{"formula": "Ti2Al4C5", "sg": "No. 166", "case": "rich: C", "xc": "DFT (r2SCAN)", "E_surf for the lowest-energy termination of the most easily formed face in the C-rich limit [J/m2]": 1.12, "WF of the most easily formed facet in its most stable termination at the carbon-rich chemical potential limit [eV]": 3.88}
{"formula": "SrAl2Te4", "sg": "No. 97", "xc": "r2SCAN+rVV10", "V/N [Å^3/atom]": 33.0}
{"formula": "Sr3Sc2O6", "sg": "No. 167", "xc": "r2SCAN+rVV10", "net magnetic moment μ [μ_B/atom]": 0.00}
{"formula": "Ba15CaTi24O64", "sg": "Cm", "xc": "DFT (r2SCAN)", "V/N [Å^3/atom]": 14.3}
{"formula": "BYF (BaY2F8)", "sg": "No. 12", "xc": "hybrid DFT (HSE06)", "calculated Eg (direct) [eV]": 9.58}
{"formula": "Nb5B6", "sg": "No. 65", "xc": "r2SCAN+rVV10", "V/N [Å^3/atom]": 10.8}
{"formula": "Ag2CdSnSeS3", "sg": "Pc", "case": "(110) surface", "xc": "DFT (r2SCAN)", "surface energy per unit area [J/m2]": 0.27}
{"formula": "LaAuO2", "sg": "No. 166", "xc": "hybrid DFT (HSE06)", "calculated bandgap energy [eV]": 3.72}
{"formula": "zinc tin antimonide (ZnSnSb2)", "sg": "No. 122", "xc": "DFT (r2SCAN)", "modulus of rigidity (G) [GPa]": 27, "Young's modulus E [GPa]": 68}
{"formula": "Ca2Bi10O17", "sg": "P1", "case": "Sc on Ca's site", "xc": "the study of a defect in HSE06 (with r2SCAN+rVV10's lattice and size correction)", "HSE06 donor ionization energy [eV]": 0.62, "acceptor transition level of the defect above the valence band maximum (HSE06) [eV]": 2.95, "HSE06 depth of the defect's deepest level from the nearer band edge [eV]": 0.62}
{"formula": "SrPm4S5", "sg": "R-3m", "xc": "DFT (r2SCAN)", "modulus of rigidity (G) [GPa]": 42, "Young's modulus E [GPa]": 109}
{"formula": "B1 lead selenide", "xc": "optB86b-vdW", "V/N [Å^3/atom]": 29.1, "measured": "volume 28.45 Å³/atom (120 K, diffraction)"}
{"formula": "Li2SnI6", "sg": "No. 162", "xc": "r2SCAN+rVV10", "formation energy per atom [eV atom⁻¹]": -0.82}
{"formula": "CaCd4Te5", "sg": "P3m1", "xc": "G0W0 with spin-orbit coupling", "calculated bandgap energy [eV]": 1.69}
{"formula": "lanthanum digermanide (LaGe2)", "sg": "No. 65", "case": "(1 1 1) slab", "xc": "DFT (r2SCAN)", "remark": "on the first side of (111), with the saddle 0.34 eV below the gas", "r2SCAN activation energy for H2O dissociation from the gas phase [eV]": 0.00}
{"formula": "NiAs-type CuSn", "sg": "No. 194", "xc": "r2SCAN, from the Fermi surface", "average Drude plasma frequency [eV]": 8.18}
{"formula": "BaAg2Ge2", "sg": "No. 139", "xc": "DFT (LDA)", "modulus of rigidity (G) [GPa]": 39, "Young's modulus E [GPa]": 100}
{"formula": "Tm3N2", "sg": "No. 164", "case": "(10-13) slab", "xc": "r2SCAN+rVV10", "electron work function [eV]": 2.79}
{"formula": "cubic scandium oxide", "xc": "PBE0", "net magnetic moment μ [μ_B/atom]": 0.00}
{"formula": "MgZrN2", "sg": "No. 156", "xc": "DFT (r2SCAN)", "formation energy per atom [eV atom⁻¹]": -1.52}
{"formula": "Sc3P2S", "sg": "No. 71", "xc": "DFT (r2SCAN)", "net magnetic moment μ [μ_B/atom]": 0.00}
{"formula": "Bi2TeO6", "sg": "Cmce", "case": "Zn on Bi's site", "xc": "r2SCAN, against HSE06's band edges", "donor energy level below the bottom of the conduction band [eV]": 2.02, "acceptor charge transition level referenced to the VBM [eV]": 0.81, "ionization energy of the deepest defect level, measured from the nearer band edge [eV]": 0.81}
{"formula": "Ba5Bi3O11", "sg": "No. 38", "xc": "DFT (r2SCAN)", "V/N [Å^3/atom]": 18.5}
{"formula": "BaSrNiWO6", "sg": "No. 216", "xc": "r2SCAN+U", "formation energy per atom [eV atom⁻¹]": -2.61}